Computed values

Task: estimate the evGW@r²SCAN result for Ga2Al2P3Sb [R3m, no. 160] (+2.25% shear strain between [0001] and [1-100]).
Answer: calculated minimum direct band gap 1.363 eV

Task: estimate the LDA (VWN) result for 1T-hafnium diselenide [P-3m1, no. 164] (-1.2% biaxial strain in the (0001) plane).
Answer: calculated minimum direct band gap 1.283 eV
Experiment gives unstrained HfSe2 (1T, P-3m1) a smallest direct gap of 2.02 eV (reflectivity).